First-principles data

According to hybrid DFT (HSE06), monoclinic Nb1 O10 Ta1 V2 (P2₁/c) has a calculated band gap of 3.62 eV.
At the hybrid DFT (HSE06) level, CrVO4-type InPO4 (Cmcm) shows a calculated band gap of 4.46 eV. Experimentally, it has a band gap of 3.8 eV.
According to DFT (r2SCAN), Cs2Zr11NbTe8 (P4mm) has a calculated band gap of 0.00 eV.
At the hybrid DFT (HSE06) level, body-centered tetragonal zinc monoxide shows a calculated band gap of 2.51 eV. When ZnO (wurtzite, P63mc) is measured, the band gap is 3.2 eV.
At the hybrid DFT (HSE06) level, tetragonal silver mercuric iodide (Ag₂HgI₄) (I-4) shows a calculated band gap of 2.20 eV. In experiments on Ag2HgI4 (I-4), the band gap is 2.45 eV (nanostructure, diffuse reflectance).
At the r2SCAN+rVV10 level, ScH3 (Fm-3m) shows a calculated band gap of 0.00 eV.
According to DFT (r2SCAN), rhombohedral Al9 Ra4 Sr2 (R-3m) has a calculated band gap of 0.00 eV.
According to hybrid DFT (HSE06), tetragonal Cu2 I4 Zn1 (I-4) has a calculated band gap of 2.93 eV. Experiment gives Cu2 I4 Zn1 (I-42m) a band gap of 3.1 eV (film, optical absorption).